Calculated properties

Task: estimate the PBEsol result for SrMnSbF (space group P4/nmm) (+1.5% biaxial strain in the (001) plane).
Answer: net magnetic moment μ 0.00 Bohr magnetons per atom

Task: estimate the PBE result for CuFeC₂O₆ (space group R-3, #148) (ε_biax = -2.25% in the (0001) plane).
Answer: net magnetic moment μ 0.50 Bohr magnetons per atom

Task: estimate the r2SCANh result for Ca₂Ti₂MnO₈ (space group C2/m, #12) (ε_biax = +2% in the (001) plane).
Answer: net magnetic moment μ 0.23 Bohr magnetons per atom

Task: estimate the PBE result for Ta₂Co₃Ga (space group P6₃/mmc, #194).
Answer: net magnetic moment μ 0.00 Bohr magnetons per atom

Task: estimate the PBEsol result for 2H-BaMnO₃ (space group P6₃/mmc, #194) (3 GPa) (remark: not the ground state).
Answer: net magnetic moment μ 0.60 Bohr magnetons per atom

Task: estimate the PW91 result for L10 NiFe ((001) plane strained biaxially by +1%, remaining dimensions unchanged).
Answer: net magnetic moment μ 1.64 Bohr magnetons per atom
Experiment gives unstrained Fe0.5Ni0.5 (alloy, Fm-3m) a saturation moment per atom of 1.65 μB (magnetisation).

Q: What does PBE+U give for Ca4Cr6ReO16 (space group C2)?
A: The net magnetic moment μ is 0.04 Bohr magnetons per atom.

Task: estimate the WC result for CrTiNbN3 (space group P3m1).
Answer: net magnetic moment μ 0.37 Bohr magnetons per atom

Q: What does PBE give for TiFeCoCu (space group P4mm)?
A: The net magnetic moment μ is 0.68 Bohr magnetons per atom.

Q: What does PBEsol give for Mn₂PBr (space group R-3m, #166) (fixed Mn₂PCl cell)?
A: The net magnetic moment μ is 0.00 Bohr magnetons per atom.

Q: What does r2SCAN give for PbFeBO4 (space group Pnma)?
A: The net magnetic moment μ is 0.00 Bohr magnetons per atom.

Q: What does PBE give for TiNb₂MoCo₈ (space group P-4m2, #115) (ε_biax = +2% in the (100) plane)?
A: The net magnetic moment μ is 0.41 Bohr magnetons per atom.

Task: estimate the r2SCAN result for fcc Fe (space group Fm-3m) (remark: not the ground state).
Answer: net magnetic moment μ 2.79 Bohr magnetons per atom
As measured, Fe (fcc, Fm-3m) has a saturation moment per atom of 2.5 μB (film, metastable fcc, epitaxial, high-spin, lattice constant 3.65 A).

Q: What does HSE06 give for TaVO₄ (space group P2/m, #10) (remark: not the ground state)?
A: The net magnetic moment μ is 0.00 Bohr magnetons per atom.

Q: What does PBE give for L10 MnPd?
A: The net magnetic moment μ is 0.00 Bohr magnetons per atom.

Task: estimate the WC result for Mn₂FePd₉ (space group P4/mmm, #123) (fixed Mn₂FeNi₉ cell).
Answer: net magnetic moment μ 1.00 Bohr magnetons per atom

Q: What does rev-vdW-DF2 give for RhCo (space group P-6m2) (+3% biaxial strain in the (0001) plane)?
A: The net magnetic moment μ is 1.23 Bohr magnetons per atom.

Task: estimate the PBE result for RuAg₂ (space group Fm-3m, #225).
Answer: net magnetic moment μ 0.61 Bohr magnetons per atom

Q: What does LDA give for FeCoNi₂ (space group Cm, #8)?
A: The net magnetic moment μ is 1.29 Bohr magnetons per atom.

Task: estimate the PBEsol result for a 2D sheet of AlVTe₄ (ε_biax = -1.6% in plane).
Answer: net magnetic moment μ 0.17 Bohr magnetons per atom

Task: estimate the r2SCAN result for Mn3Cu2TeO8 (space group R-3m).
Answer: net magnetic moment μ 0.93 Bohr magnetons per atom

Q: What does revTPSS give for V₂TaMoS₈ (space group P-6m2, #187) (ε_biax = +2.25% in the (0001) plane)?
A: The net magnetic moment μ is 0.16 Bohr magnetons per atom.

Task: estimate the PBEsol result for FeCoPtNi (space group Pm) (-1.5% uniaxial strain along [100]).
Answer: net magnetic moment μ 1.31 Bohr magnetons per atom
Experiment gives unstrained Fe0.25Co0.25Ni0.25Pt0.25 (alloy, Fm-3m) a saturation moment per atom of 1.456 μB (50 K, isothermal magnetization curve).

Task: estimate the HSE06 result for cubic perovskite SrCoO3 (space group Pm-3m) (-2.4% biaxial strain in the (001) plane).
Answer: net magnetic moment μ 0.41 Bohr magnetons per atom
In the lab, unstrained SrCoO3 (cubic perovskite, Pm-3m) shows a saturation moment per atom of 0.5 μB.